Computed values

* MoSTe, sheet, +2% uniaxial strain along the shortest lattice vector: PBEsol+D3(BJ) electron effective mass 0.63 m₀
* CaCl2-type VO2 (Pnnm): r2SCAN electronic DOS in a window of about ±0.4 eV centered on the Fermi energy 0.471 states/eV per atom, spin polarization near the Fermi level 99.60 %, largest local spin magnetic moment μ_spin 1.129 Bohr magnetons
* Bi2Te (No. 164), (0001)-plane biaxial strain: +1.5%: SevenNet-l3i5 (machine-learned potential) strain-induced change in total energy 2.357 meV atom⁻¹, average in-plane normal stress (+ tensile, − compressive) 0.694 GPa
* CoPtGeSi (P4mm): rev-vdW-DF2 electronic DOS in a window of about ±0.2 eV centered on the Fermi energy 0.656 states/eV per atom, average v_F 2.969 10⁵ m/s
* ordered Mg0.6Zn0.4O (No. 12), (001)-plane biaxial strain: +0.8%: PBE strain-induced change in total energy 0.976 meV atom⁻¹, average in-plane normal stress (+ tensile, − compressive) 2.190 GPa
* Cd2HgSTe2 (No. 156): PBE isotropic shear modulus μ (Hill approximation) 13.03 GPa, Hill Young's modulus E_H 35.08 GPa, C11 58.55 GPa, C12 29.15 GPa, C13 25.40 GPa, C33 65.20 GPa
* hexagonal iron monogermanide, ↑↓↑↓ spin stacking of (0001) planes: PBEsol length of lattice vector a 4.917 angstrom, unit-cell edge length c 3.987 angstrom, mass density 7.666 g cm⁻³, average nearest-neighbor distance 2.449 angstrom [experiment: FeGe (hexagonal, P6/mmm): a = 4.997 Å]
* TaW2N3 (No. 155), (0001)-plane biaxial strain: +2%: PBEsol volume 10.6 A^3/atom
* lonsdaleite (C) (P63/mmc): GW (G0W0@PBEsol) theoretical bandgap energy 4.47 eV [experiment: C (diamond, Fd-3m): band gap = 5.3 eV (300 K)]
* B2 ScCu (Pm-3m): rev-vdW-DF2 volume 16.9 A^3/atom [experiment: volume = 17.26 Å³/atom (diffraction)]
* zinc-blende Si0.5Ge0.5, +1.8% shear, axes [110] and [001]: Tersoff (force field) strain-induced change in total energy 1.498 meV atom⁻¹, tangential stress 1.253 GPa
* MoCrO5S (No. 6): HSEsol theoretical bandgap energy 2.16 eV
* ordered Sc0.4In0.2Al0.4N (No. 15): HSE06 (remark: doubtful: it includes the strain energy of another functional's geometry) relative energy taking the Imm2 atomic ordering with 37% unlike-species pairs as zero 4.236 meV atom⁻¹
* LaLuAl2O6 (No. 164): PBE formation energy per atom -3.18 eV per atom
* CrCo2BSi (Cmcm): PBE largest local spin magnetic moment μ_spin 1.170 Bohr magnetons
* niobium(III) nitride (NbN) (No. 109): MACE-MPA-0 (machine-learned potential) isotropic shear modulus μ (Hill approximation) 161.7 GPa, Hill Young's modulus E_H 421.1 GPa, C11 646.1 GPa, C12 225.5 GPa, C13 218.7 GPa, C33 578.2 GPa [experiment: NbN (hexagonal): Young's modulus = 480 GPa; NbN (phase not stated): shear modulus = 156 GPa (isotropic average)]
* Cs4Ge3S3 (Fmm2): r2SCAN length of lattice vector a 8.944 angstrom, b-axis length 10.39 angstrom, unit-cell edge length c 15.89 angstrom, mass density 3.804 g cm⁻³, average nearest-neighbor distance 2.835 angstrom, minimum distance from S to its nearest neighbors 2.212 angstrom
* SrAl2ZrO6 (No. 155): PBEsol (remark: doubtful) harmonic mean of the directional hole effective masses 1.938 m₀
* CrFeCN (No. 156), (0001)-plane biaxial strain: -2.4%: PBE length of lattice vector a 3.234 angstrom, unit-cell edge length c 4.239 angstrom, mass density 5.790 g cm⁻³, average nearest-neighbor distance 1.878 angstrom, minimum distance from N to its nearest neighbors 1.867 angstrom, distance from nitrogen to the furthest atom in its first coordination sphere 2.351 angstrom
* CaAl2 (I4/mmm): PET-OMat-S (machine-learned potential) softest optical mode frequency at q = 0 (negative if unstable) 163.5 1/cm
* L12 Nb3Si, at the lattice parameters of Nb3Ge: PBEsol (remark: doubtful) electronic DOS in a window of about ±0.2 eV centered on the Fermi energy 0.976 states/eV per atom, average v_F 2.953 10⁵ m/s
* HfZrCl6 (P312): PW91 (remark: doubtful: it includes the strain energy of another functional's geometry) formation energy per atom -1.73 eV per atom
* cubic SrHfO3 (Pm-3m), at 8 GPa: rSCAN (remark: doubtful) harmonic mean of the directional hole effective masses 1.208 m₀
* SnPbGe2 (No. 115), +1.5% uniaxial strain parallel to [100]: SCAN volume 30.0 A^3/atom
* ordered Pb3CdS1.5Se2.5 (No. 6): PBEsol (remark: doubtful) electron effective mass 0.14 m₀
* ScInO3 (No. 155), (0001)-plane biaxial strain: -4.5%: RPBE strain-induced change in total energy 51.87 meV atom⁻¹, average in-plane normal stress (+ tensile, − compressive) -14.60 GPa
* Zr2Ni (No. 140), at 4.5 gigapascals: EAM (force field) volume 17.2 A^3/atom [experiment: Zr2Ni (I4/mcm) at ambient pressure: volume = 18.32 Å³/atom (diffraction)]
* BiGaO3 (No. 161), (0001)-plane biaxial strain: -1.5%: PET-OMAD-S (machine-learned potential) strain-induced change in total energy 5.947 meV atom⁻¹, average in-plane normal stress (+ tensile, − compressive) -5.359 GPa
* ordered Ga0.5Al0.5P (No. 115): PBEsol volume 20.3 A^3/atom
* NiPt (No. 187), +1.2% uniaxial strain parallel to [0001]: PBEsol net magnetic moment μ 0.54 μB/atom [experiment: unstrained Ni0.5Pt0.5 (alloy, Fm-3m): saturation moment per atom = 0.22 μB (average moment per atom)]
* gallium monoselenide (GaSe), sheet: HSE06@PBE theoretical lowest direct bandgap 3.058 eV
* IrNiSi (Amm2): RPBE electronic DOS in a window of about ±0.2 eV centered on the Fermi energy 0.809 states/eV per atom